{"compound": "ScIn2AlN4", "space_group": "I4/mmm", "method": "BLYP", "calculated minimum vertical band gap [eV]": 1.583}
{"compound": "Al3Sc2BN6", "space_group": "R3, No. 146", "method": "HSE12s", "calculated minimum vertical band gap [eV]": 4.859}
{"compound": "PdLa4O7", "space_group": "C2/m, No. 12", "system": "+0.5% axial strain in the [001] direction", "method": "WC", "calculated minimum vertical band gap [eV]": 0.757}
{"compound": "MgAl2O4 spinel", "space_group": "Fd-3m", "system": "+0.75% uniaxial strain along [111]", "method": "hybrid DFT (HSE06)", "calculated minimum vertical band gap [eV]": 7.144, "median of the optical transition energies [eV]": 15.05, "strain energy [meV per atom]": 0.561, "uniaxial normal stress (compression negative) [GPa]": 2.776}
{"compound": "molybdenum trisulfide", "space_group": "Pnma, No. 62", "system": "biaxially strained by +2.4% in the (001) plane, cell otherwise fixed", "method": "B3LYP", "calculated minimum vertical band gap [eV]": 2.390}
{"compound": "Mg4CaSrO6", "space_group": "C2/m, No. 12", "method": "TASK", "calculated minimum vertical band gap [eV]": 5.431}
{"compound": "Zn3Hg2MgCaS7", "space_group": "Cm, No. 8", "method": "hybrid DFT (HSE06)", "calculated minimum vertical band gap [eV]": 2.395}
{"compound": "Au2Li2SeS", "space_group": "C2/m, No. 12", "system": "+1% biaxial strain parallel to (010)", "method": "DFT (LDA)", "calculated minimum vertical band gap [eV]": 1.993}
{"compound": "silicon disulfide", "space_group": "I4/mcm, No. 140", "system": "using the SiSe2 cell parameters", "method": "HSEsol", "calculated minimum vertical band gap [eV]": 4.340, "reciprocal of the direction-averaged inverse hole effective mass [m0]": 2.182}
{"compound": "orthorhombic AgCNS", "system": "+3% biaxial strain parallel to (001)", "method": "hybrid DFT (HSE06)", "calculated minimum vertical band gap [eV]": 3.485}
{"compound": "Zn2MgCl6", "space_group": "C2/m, No. 12", "method": "CAM-B3LYP", "calculated minimum vertical band gap [eV]": 9.156}
{"compound": "AgNaIn2Te4", "space_group": "I-4", "method": "DFT (PBEsol)", "calculated minimum vertical band gap [eV]": 0.579}
{"compound": "Bi3S3O2", "space_group": "I4/mmm, No. 139", "system": "pressurized to 3 GPa", "method": "GW (G₀W₀@HSE06)", "calculated minimum vertical band gap [eV]": 0.822}
{"compound": "C8H12P4", "space_group": "P-1, No. 2", "system": "pressurized to 1.5 GPa", "method": "HSE06+D3(BJ)", "calculated minimum vertical band gap [eV]": 2.857, "reciprocal of the direction-averaged inverse hole effective mass [m0]": 1.149}
{"compound": "Mo3WSSe7", "space_group": "Pm, No. 6", "method": "rev-vdW-DF2", "calculated minimum vertical band gap [eV]": 1.066}
{"compound": "Cd2GePbP4", "space_group": "I-4", "system": "on the lattice of Zn2GePbP4", "method": "hybrid DFT (HSE06)", "calculated minimum vertical band gap [eV]": 1.446}
{"compound": "stannite-type ZnCu2SiTe4", "method": "hybrid DFT (HSE06)", "calculated minimum vertical band gap [eV]": 1.177, "observed": "band gap 1.47 eV (tetragonal)"}
{"compound": "AgCa2LiCl6", "space_group": "R3, No. 146", "method": "hybrid DFT (HSE06)", "calculated minimum vertical band gap [eV]": 5.290, "reciprocal of the direction-averaged inverse hole effective mass [m0]": 3.029}
{"compound": "InGaPAs", "space_group": "Pmm2, No. 25", "method": "M06-HF", "calculated minimum vertical band gap [eV]": 5.711}
{"compound": "InAl5Sb2As4", "space_group": "P3m1, No. 156", "method": "DD-RSH-CAM", "calculated minimum vertical band gap [eV]": 1.123, "median of the optical transition energies [eV]": 4.498}
{"compound": "carbon disulfide", "space_group": "Pbcn, No. 60", "method": "r²SCAN+rVV10", "calculated minimum vertical band gap [eV]": 3.389}
{"compound": "SnPbS2", "space_group": "Amm2, No. 38", "system": "-1% biaxial strain parallel to (001)", "method": "GW (G₀W₀@r²SCAN)", "remark": "doubtful: the k-points may have missed a band edge, or a crossing of bands", "calculated minimum vertical band gap [eV]": 1.427}
{"compound": "HfSn2Br8", "space_group": "C2/m, No. 12", "method": "hybrid DFT (HSE06)", "calculated minimum vertical band gap [eV]": 3.167}
{"compound": "trigonal Se", "space_group": "P3121", "method": "HSE06+D3", "calculated minimum vertical band gap [eV]": 2.430, "reciprocal of the direction-averaged inverse hole effective mass [m0]": 0.527, "median of the optical transition energies [eV]": 4.977, "observed": "smallest direct gap 1.95 eV (at an unstated temperature), hole mass 1.4 m_e (trigonal, density-of-states)"}